First-principles data

Task: estimate the DFT (PBE) result for Al4 Ga1 In1 N6 (space group Cm, monoclinic).
Answer: calculated density 4.476 g/cm³, average nearest-neighbor distance 1.923 angstrom, a-axis lattice constant 11.84 angstrom, lattice parameter b 3.206 angstrom, lattice constant c 7.613 angstrom and lattice parameter β (conventional cell) 104.8 deg

Q: What does DFT (PBEsol) give for C1 Si4 Sn1 (space group P2/c, monoclinic)?
A: The calculated density is 3.785 g/cm³, the average nearest-neighbor distance is 2.045 angstrom, the a-axis lattice constant is 5.291 angstrom, the lattice parameter b is 5.302 angstrom, the lattice constant c is 8.041 angstrom and the lattice parameter β (conventional cell) is 109.0 deg.

Task: estimate the DFT (PBEsol) result for LuScGa2O6 (space group P-3m1).
Answer: calculated density 6.664 g/cm³, average nearest-neighbor distance 1.979 angstrom, a-axis lattice constant 3.352 angstrom, lattice constant c 11.66 angstrom, average nearest-neighbor distance around Lu (CN = 6) 2.190 angstrom and average nearest-neighbor distance around Sc (CN = 6) 2.154 angstrom

Task: estimate the DFT (PBEsol) result for Al2 As1 P1 (space group Cm, monoclinic).
Answer: calculated density 3.066 g/cm³, average nearest-neighbor distance 2.393 angstrom, a-axis lattice constant 14.60 angstrom, lattice parameter b 3.937 angstrom, lattice constant c 6.810 angstrom and lattice parameter β (conventional cell) 117.8 deg

Q: What does DFT (PBE) give for As1 Ga2 N1 (space group Pmn2_1, orthorhombic)?
A: The calculated density is 5.586 g/cm³, the average nearest-neighbor distance is 2.106 angstrom, the a-axis lattice constant is 3.585 angstrom, the lattice parameter b is 6.438 angstrom, the lattice constant c is 5.883 angstrom and the average Ga nearest-neighbor distance is 2.021 angstrom.

Task: estimate the DFT (PBE) result for Nb1 O8 Ta1 Y2 (space group C222, orthorhombic).
Answer: calculated density 5.360 g/cm³, average nearest-neighbor distance 2.025 angstrom, a-axis lattice constant 5.686 angstrom, lattice parameter b 11.11 angstrom, lattice constant c 5.685 angstrom and average nearest-neighbor distance around Nb (CN = 6) 2.011 angstrom

Task: estimate the DFT (PBEsol) result for Cl1 Cs1 I2 Ti1 (space group P4/mmm, tetragonal).
Answer: calculated density 4.729 g/cm³, average nearest-neighbor distance 2.896 angstrom, a-axis lattice constant 5.828 angstrom, lattice constant c 4.859 angstrom, average nearest-neighbor distance around Cl (CN = 2) 2.429 angstrom and average nearest-neighbor distance around I (CN = 2) 2.914 angstrom

Q: What does DFT (PBE) give for Al2 As2 In3 P3 (space group Cm, monoclinic)?
A: The calculated density is 4.233 g/cm³, the average nearest-neighbor distance is 2.482 angstrom, the a-axis lattice constant is 21.55 angstrom, the lattice parameter b is 4.141 angstrom, the lattice constant c is 5.856 angstrom and the lattice parameter β (conventional cell) is 105.7 deg.

Task: estimate the r2SCAN meta-GGA result for Al2 As5 Ga4 In2 N3 (space group Pm, monoclinic).
Answer: calculated density 5.391 g/cm³, average nearest-neighbor distance 2.142 angstrom, a-axis lattice constant 6.260 angstrom, lattice parameter b 3.729 angstrom, lattice constant c 12.92 angstrom and lattice parameter β (conventional cell) 90.11 deg

Experiment gives Rb2PdCl6 (Fm-3m) a = 9.87 Å (cubic).
Task: estimate the DFT (PBEsol) result for vacancy-ordered double perovskite Rb2PdCl6 (space group Fm-3m, cubic).
Answer: calculated density 3.404 g/cm³, average nearest-neighbor distance 2.579 angstrom, a-axis lattice constant 9.852 angstrom and average nearest-neighbor distance around Rb (CN = 12) 3.486 angstrom

Task: estimate the DFT (PBE) result for Fe1 Ni3 O4 (space group Pm-3m, cubic) (remark: not the ground state).
Answer: calculated density 6.392 g/cm³, average nearest-neighbor distance 2.126 angstrom, a-axis lattice constant 4.252 angstrom, average nearest-neighbor distance around Fe (CN = 6) 2.126 angstrom and average nearest-neighbor distance around Ni (CN = 6) 2.126 angstrom

When K3Bi (Fm-3m) is measured, a = 8.805 Å (powder X-ray diffraction). When K3Bi (P63/mmc) is measured, the density is 2.98 g/cm³.
Task: estimate the r2SCAN meta-GGA result for cubic K3Bi.
Answer: calculated density 3.398 g/cm³, average nearest-neighbor distance 3.727 angstrom, a-axis lattice constant 8.608 angstrom and average nearest-neighbor distance around K (CN = 8) 3.727 angstrom